First-principles data

Task: estimate the PBEsol+U+SOC result for tetragonal SrPtSn2Si (#107) (at the lattice parameters of BaPtSn2Si).
Answer: density of states within about 0.2 eV of the Fermi energy 0.289 states/eV per atom

Task: estimate the PBEsol result for HfCdZn4 (P4/mmm).
Answer: softest optical mode frequency at q = 0 (negative if unstable) 59.32 cm^-1

Q: What does r2SCAN give for orthorhombic CuAlSeTe (#24)?
A: The cell volume per atom is 24.5 Å^3/atom.

Q: What does PET-OMAD-S (machine-learned potential) give for TiMo2N (P4/nmm) (remark: without LO-TO splitting)?
A: The highest optical phonon frequency at Γ is 649 cm^-1.

Task: estimate the DSH result for WZ indium phosphide (-0.8% (11-20) biaxial strain).
Answer: calculated band gap E_g 1.48 eV
In experiments on InP (P63mc), the band gap is 1.42 eV (nanostructure, 300 K, photoluminescence).

Q: What does LDA give for CaCu2SiS4 (I-42m) (remark: doubtful)?
A: The conduction-band effective mass is 0.86 m_0.

Q: What does HLE16 give for cubic KLuRuH6 (#216)?
A: The conduction-band effective mass is 0.80 m_0.

Task: estimate the r2SCAN result for trigonal NaSrLaBr6 (#143) (remark: doubtful).
Answer: hole eff. mass (directional harmonic avg.) 2.138 m_0

Task: estimate the PBEsol result for trigonal WMoCuAl9 (#149).
Answer: softest optical mode frequency at q = 0 (negative if unstable) 99.82 cm^-1

Q: What does PBEsol give for hexagonal Sc3O (#193)?
A: The E_f is -1.53 eV/atom.

Task: estimate the PBEsol result for Rb2InBiBr5Cl (P1).
Answer: incompressibility 15 GPa

Q: What does TM give for rhombohedral NaRb2TlF6 (#148) (-2.25% (0001) biaxial strain)?
A: The cell volume per atom is 16.5 Å^3/atom.

Q: What does HSE06 give for monoclinic InGaAl2N3As (#6)?
A: The cell volume per atom is 14.3 Å^3/atom.

Task: estimate the r2SCAN result for cubic BaMgZn2 (#225).
Answer: cell volume per atom 25.7 Å^3/atom

Task: estimate the LDA (VWN) result for CsAcSe2 (P63/mmc).
Answer: calculated band gap E_g 2.32 eV

Task: estimate the PBEsol result for monoclinic V4CrFe3 (#5).
Answer: polycrystalline shear wave velocity 3.699 km s⁻¹ and θ_D^el 546.7 K